ordered PdSi0.25Ge0.75 [Pmm2, orthorhombic]; r2SCAN meta-GGA; theoretical density: 7.006 g/cc; average nearest-neighbor distance: 2.443 Å; lattice constant a: 2.848 Å; b-axis lattice constant: 3.898 Å; cell parameter along the c axis: 14.34 Å; avg. NN distance at the Pd site (4 neighbors): 2.541 Å
Cs2PtF6 [Fm-3m, cubic]; HSE06 hybrid DFT; theoretical density: 4.950 g/cc; average nearest-neighbor distance: 2.236 Å; lattice constant a: 9.171 Å; average first-shell bond length around the F site: 1.943 Å; vs lab value: a = 9.055 Å (X-ray powder diffraction)
antifluorite Mg2Si, uniaxial strain ∥ [001]: -2.4%; HSE06 hybrid DFT; theoretical density: 2.042 g/cc; average nearest-neighbor distance: 2.726 Å; d_min(Si–first shell): 2.726 Å; longest center-to-vertex distance in the Si coordination polyhedron: 2.726 Å; mean ε_trans: 0.406 %; vs lab value: unstrained Mg2Si (Fm-3m): density 2 g/cm³ (300 K, X-ray)
TiV3C4 [Pmm2, orthorhombic]; r2SCAN meta-GGA; theoretical density: 4.405 g/cc; average nearest-neighbor distance: 1.943 Å; lattice constant a: 3.211 Å; b-axis lattice constant: 6.433 Å; cell parameter along the c axis: 4.540 Å; mean separation ⟨d⟩ between vanadium and its 4 closest neighbors: 1.944 Å
MnFe2Al3 [P4/mmm]; DFT (PBEsol); theoretical density: 5.782 g/cc; average nearest-neighbor distance: 2.463 Å; lattice constant a: 2.847 Å; cell parameter along the c axis: 8.769 Å; avg. NN distance at the Fe site (8 neighbors): 2.451 Å
RhCo7 [Fm-3m, cubic]; r2SCAN meta-GGA; theoretical density: 9.385 g/cc; average nearest-neighbor distance: 2.526 Å; lattice constant a: 7.145 Å; avg. NN distance at the Co site (12 neighbors): 2.526 Å
CaPdCuP2 [I-4m2]; r2SCAN meta-GGA; theoretical density: 5.628 g/cc; average nearest-neighbor distance: 2.471 Å; lattice constant a: 4.048 Å; cell parameter along the c axis: 9.793 Å; avg. NN distance at the Cu site (4 neighbors): 2.428 Å
ZnTiIrGa [F-43m, cubic]; HSE06 hybrid DFT; theoretical density: 10.85 g/cc; average nearest-neighbor distance: 2.652 Å; lattice constant a: 6.123 Å; avg. NN distance at the Zn site (8 neighbors): 2.652 Å
SrSnN2 [I-42d]; HSE06 hybrid DFT; theoretical density: 5.724 g/cc; average nearest-neighbor distance: 2.195 Å; lattice constant a: 5.890 Å; cell parameter along the c axis: 7.839 Å; avg. NN distance at the Sr site (4 neighbors): 2.577 Å
Mo4Cu3Pt [Fmm2]; r2SCAN meta-GGA; theoretical density: 11.38 g/cc; average nearest-neighbor distance: 2.622 Å; lattice constant a: 5.279 Å; b-axis lattice constant: 8.793 Å; cell parameter along the c axis: 9.679 Å; avg. NN distance at the Cu site (12 neighbors): 2.705 Å
Ir2Au [I4/mmm, tetragonal]; r2SCAN meta-GGA; theoretical density: 20.94 g/cc; average nearest-neighbor distance: 2.670 Å; lattice constant a: 2.771 Å; cell parameter along the c axis: 12.00 Å; avg. NN distance at the Au site (12 neighbors): 2.854 Å
AlAsO4 [F-43m, cubic]; HSE06 hybrid DFT; theoretical density: 2.319 g/cc; average nearest-neighbor distance: 1.665 Å; lattice constant a: 7.804 Å; avg. NN distance at the As site (4 neighbors): 1.652 Å; vs lab value: AlAsO4 (P3121): density 3.25 g/cm³
PbHg4Te3Se2 [C2/m, monoclinic]; r2SCAN meta-GGA; theoretical density: 9.354 g/cc; average nearest-neighbor distance: 2.920 Å; lattice constant a: 14.24 Å; b-axis lattice constant: 4.318 Å; cell parameter along the c axis: 10.43 Å; conventional unit cell angle β: 120.9 °
CaSiF6 [Fm-3m]; r2SCAN meta-GGA; theoretical density: 2.485 g/cc; average nearest-neighbor distance: 1.759 Å; lattice constant a: 7.867 Å; avg. NN distance at the Si site (6 neighbors): 1.690 Å; vs lab value: CaSiF6 (phase not stated): density 2.66 g/cm³ (291 K)
AlPS2Se2 [P1, triclinic]; r2SCAN meta-GGA; theoretical density: 3.118 g/cc; average nearest-neighbor distance: 2.148 Å; lattice constant a: 5.769 Å; b-axis lattice constant: 5.779 Å; cell parameter along the c axis: 5.953 Å; avg. NN distance at the Al site (4 neighbors): 2.343 Å
InCuAsO4 [I-4, tetragonal]; r2SCAN meta-GGA; theoretical density: 5.333 g/cc; average nearest-neighbor distance: 1.853 Å; lattice constant a: 5.804 Å; avg. NN distance at the In site (4 neighbors): 2.333 Å